Calculated properties

Nb5MoC6 (P-62m) by OFR2 → volume 11.3 Å³/atom
Ta₂Ti₃WMo₁₀ (#47) by EAM (force field) → volume 16.2 Å³/atom
AsNF2 (Cmc21) by PBEsol+D3(BJ) → volume 14.4 Å³/atom
Zr3PtN (Cmcm) by DFT (PBEsol) → volume 16.7 Å³/atom
HgAl2Te2Se2 (P1) by DFT (PBEsol) → volume 28.5 Å³/atom
Ti₂CoIn (#2) by PET-OMat-S (machine-learned potential) → volume 16.9 Å³/atom
Ta₅W₄Ru (#123) by SevenNet-0 (machine-learned potential) → volume 16.9 Å³/atom
Sr4Cu2Al3 (C2/m) by r2SCAN meta-GGA → volume 28.3 Å³/atom
Ba₄CaZn (#123) by AM05 → volume 42.3 Å³/atom
wurtzite manganese telluride (#186) by DFT (PBEsol) (remark: not the ground state) → volume 30.9 Å³/atom [measured: MnTe (P63/mmc): volume = 25.20 Å³/atom (diffraction)]
Nb₃C (#59) by DFT (PBEsol) → volume 14.9 Å³/atom
Sr₂NiH₄ (#139) by r2SCAN meta-GGA → volume 14.4 Å³/atom
MnPd2Al4 (C2/m) by PET-OMat-S (machine-learned potential) → volume 15.2 Å³/atom
Ag₄Hg₂SiGeS₈ (#6) by DFT (PBEsol) → volume 22.1 Å³/atom
La₂Mn₂Rh₃B₄ (#69) by r2SCAN meta-GGA → volume 14.0 Å³/atom
TiCo₂Al₅ (#139) by MACE-MPA-0 (machine-learned potential) → volume 13.8 Å³/atom
Ir₄SbAs₃S₄ (#146) by DFT (PBEsol) → volume 16.6 Å³/atom
TiCu2Al4 (R3m) by DFT (PBEsol) → volume 14.7 Å³/atom
Y₂Sc₂InN₅ (#5) by r2SCAN meta-GGA → volume 13.0 Å³/atom
Ru₃Rh₃Co₂ (#166) by SevenNet-l3i5 (machine-learned potential) → volume 13.5 Å³/atom
trinickel aluminide (#194) by MACE-MPA-0 (machine-learned potential) → volume 11.3 Å³/atom
NbGeAs (#129) by DFT (PBEsol) → volume 16.6 Å³/atom
AlInN2 (Cmmm) by HSE06 hybrid DFT → volume 13.3 Å³/atom
La3Y3PSb5 (P1) by r2SCAN meta-GGA → volume 31.3 Å³/atom
Mn₂Ni₂PdCu (#139) by DFT (PBEsol) → volume 12.3 Å³/atom
MnAg6Pt2 (Immm) by PET-OMat-S (machine-learned potential) → volume 16.9 Å³/atom
SrCuS₂ (#63) by PET-OMAD-S (machine-learned potential) → volume 22.2 Å³/atom
CaRhSn₂ (#63) by DFT (PBEsol) → volume 21.7 Å³/atom
Ti₃AlN (#166) by DFT (PBEsol) → volume 13.6 Å³/atom
HfRhNiSn (#216) by DFT (PBEsol) → volume 15.9 Å³/atom
K₂LiAgSe₂ (#115) by vdW-DF → volume 27.2 Å³/atom
PuZnGa (#74) by DFT (PBEsol) → volume 18.0 Å³/atom